First-principles data

Crystal, Symmetry, Case, Theory, Remark, Bulk modulus B_0 [GPa], measured
CrN, I4/mmm, -, PET-OMat-S (machine-learned potential), -, 197, CrN (Pnma): bulk modulus = 243 GPa (zero-pressure modulus from compression)
GeSi2C2Sn, Imm2, -, MACE-MPA-0 (machine-learned potential), -, 86, -
Ga5AlAs5Sb, P3m1, -, GFN1-xTB (tight binding), -, 58, -
Cd5ZnS5Se, P31m, -, PET-OMat-S (machine-learned potential), -, 53, -
B4 ZnO, -, -, vdW-DF-C09, -, 155, bulk modulus = 142.4 GPa (wurtzite)
CuTa, Cmcm, -, PET-MAD-S 1.6 (machine-learned potential), doubtful: it relaxed to a cell whose proportions differ from the given one's by over 8%, 176, -
LaBi, Fm-3m, -, MACE-MPA-0 (machine-learned potential), -, 49, "bulk modulus = 52 GPa (rock salt (B1), powder, high-pressure synchrotron XRD)"
MgMnO3 ilmenite, -, -, DFT-PBE, not the ground state, 166, -
Ga2AlSbAs2, Imm2, -, MACE-MPA-0 (machine-learned potential), -, 57, -
NbWC, P4/nmm, -, MACE-MPA-0 (machine-learned potential), -, 304, -
BaPbHf2O6, Pmm2, -, DFT-PBEsol, -, 161, -
InGaS2, P4/mmm, -, DFT-PBEsol, -, 71, -
GaAlNP, Pmc21, -, PET-OMat-S (machine-learned potential), -, 114, -
K2CdZnAs2, P-6m2, -, PET-MAD-S 1.6 (machine-learned potential), doubtful: the cell is unstable against strain in DFT, 34, -
ZrSnTe, P4/nmm, -, DFT-PBE, -, 83, -
NbVW2, Cm, -, DFT-PBE, -, 237, -
ordered Ta0.25Nb0.75N, P3m1, -, PET-OMAD-S (machine-learned potential), -, 304, -
B2 YZn, Pm-3m, -, MACE-MPA-0 (machine-learned potential), -, 57, "bulk modulus = 64.2 GPa (single crystal, from single-crystal elastic constants)"
Li2LaGa, Fm-3m, -, DFT-PBE, -, 41, -
fcc Au, -, -, DFT-PBE, -, 138, "bulk modulus = 167 GPa (fcc, commercial purity)"
Zn2TeSe, P3m1, -, Stillinger-Weber (force field), -, 74, -
Au2AgGa, P-6m2, -, SevenNet-l3i5 (machine-learned potential), doubtful: it relaxed to a cell whose proportions differ from the given one's by over 8%, 95, -
NbSiC2, P3m1, -, DFT-PBEsol, -, 205, -
TiNbSi4, Amm2, -, PET-MAD-S 1.6 (machine-learned potential), -, 139, -
zinc-blende ZnSe, -, -, r2SCAN+D4, -, 67, bulk modulus = 62.5 GPa
HfSSe, P3m1, -, rev-vdW-DF2, -, 41, -
BiSbTe3, Cc, -, PET-MAD-S 1.6 (machine-learned potential), -, 17, -
Ta2NbN3, P-6m2, -, MACE-MPA-0 (machine-learned potential), -, 403, -
TiTa2NbO8, Imm2, -, PET-OMat-S (machine-learned potential), -, 220, -
Hf3Cr2N5, R-3m, -, MACE-MPA-0 (machine-learned potential), -, 237, -
NaSbP2, Fd-3m, -, SevenNet-l3i5 (machine-learned potential), -, 71, -
InGa2AsSb2, I-4m2, on the lattice of InGa2PSb2, DFT-PBEsol, -, 62, -